First-principles data

C2H6NiO6 in P21/c; r²SCAN+U+rVV10; shear modulus 15.6 GPa; Young's modulus 41.0 GPa; Poisson ratio 0.31; density 2.29 g/cm³; hydrostatic bulk modulus 35.4 GPa; universal anisotropy index 0.72
BaLu2S4 in Pnma; DFT-r2SCAN; shear modulus 38.9 GPa; Young's modulus 98.2 GPa; Poisson ratio 0.26; density 5.93 g/cm³; hydrostatic bulk modulus 68.2 GPa; universal anisotropy index 0.07; vs measured: density = 5.99 g/cm³ (CaFe2O4 type, X-ray density)
Ag2CuF6 in P21/c; DFT-r2SCAN; shear modulus 18.3 GPa; Young's modulus 50.3 GPa; Poisson ratio 0.37; density 5.35 g/cm³; hydrostatic bulk modulus 64.6 GPa; universal anisotropy index 3.3
La2MgPt2 in P4/mbm; DFT-r2SCAN; shear modulus 25.3 GPa; Young's modulus 68.6 GPa; Poisson ratio 0.36; density 9.27 g/cm³; hydrostatic bulk modulus 78.1 GPa; universal anisotropy index 0.62
CaLa2Pd3 in P4/mmm; DFT-r2SCAN; shear modulus 20.1 GPa; Young's modulus 54.4 GPa; Poisson ratio 0.36; density 7.41 g/cm³; hydrostatic bulk modulus 63.5 GPa; universal anisotropy index 0.43
Sc3Cu4Si2 in P-62m; DFT-r2SCAN; shear modulus 66.7 GPa; Young's modulus 168 GPa; Poisson ratio 0.26; density 5.33 g/cm³; hydrostatic bulk modulus 118 GPa; universal anisotropy index 0.38
Mg2ZnO3 in Cc; DFT-r2SCAN; shear modulus 47.1 GPa; Young's modulus 126 GPa; Poisson ratio 0.34; density 3.79 g/cm³; hydrostatic bulk modulus 133 GPa; universal anisotropy index 2.4
Li4TaN3 in Ibca; DFT-r2SCAN; shear modulus 66.5 GPa; Young's modulus 160 GPa; Poisson ratio 0.20; density 5.00 g/cm³; hydrostatic bulk modulus 89.3 GPa; universal anisotropy index 0.06
LaPdSb in F-43m; r²SCAN+rVV10; shear modulus 36.4 GPa; Young's modulus 95.7 GPa; Poisson ratio 0.32; density 7.76 g/cm³; hydrostatic bulk modulus 86.4 GPa; universal anisotropy index 0.31
MoPt3Zn2 in P4/mmm; DFT-r2SCAN; shear modulus 92.9 GPa; Young's modulus 244 GPa; Poisson ratio 0.32; density 15.5 g/cm³; hydrostatic bulk modulus 220 GPa; universal anisotropy index 0.59
K4CdV5O15Cl in P4; DFT-r2SCAN; shear modulus 19.6 GPa; Young's modulus 50.3 GPa; Poisson ratio 0.28; density 3.01 g/cm³; hydrostatic bulk modulus 32.5 GPa; universal anisotropy index 1.3
Y2NiCu2 in C2/m; DFT-r2SCAN; shear modulus 21.3 GPa; Young's modulus 57.5 GPa; Poisson ratio 0.35; density 6.35 g/cm³; hydrostatic bulk modulus 54.3 GPa; universal anisotropy index 1.6
TaSi2 in I4/mmm; DFT-r2SCAN; shear modulus 154 GPa; Young's modulus 364 GPa; Poisson ratio 0.18; density 9.05 g/cm³; hydrostatic bulk modulus 191 GPa; universal anisotropy index 0.97; vs measured: TaSi2 (P6222): Young's modulus = 337 GPa (293 K), Poisson's ratio = 0.19 (295 K, resonant ultrasound), density = 9.08 g/cm³; TaSi2 (P6422): shear modulus = 151 GPa (295 K, resonant ultrasound spectroscopy), bulk modulus = 192.5 GPa (295 K, resonant ultrasound spectroscopy)
CuTaS3 in Pnma; DFT-r2SCAN; shear modulus 28.0 GPa; Young's modulus 70.6 GPa; Poisson ratio 0.26; density 5.68 g/cm³; hydrostatic bulk modulus 46.9 GPa; universal anisotropy index 0.93
Ba2SrGa2Si2 in Immm; DFT-r2SCAN; shear modulus 25.9 GPa; Young's modulus 63.3 GPa; Poisson ratio 0.22; density 4.53 g/cm³; hydrostatic bulk modulus 37.4 GPa; universal anisotropy index 0.55
inverse weberite ZnFeF5·2H2O; r²SCAN+U; shear modulus 31.9 GPa; Young's modulus 81.9 GPa; Poisson ratio 0.28; density 3.21 g/cm³; hydrostatic bulk modulus 59.7 GPa; universal anisotropy index 0.40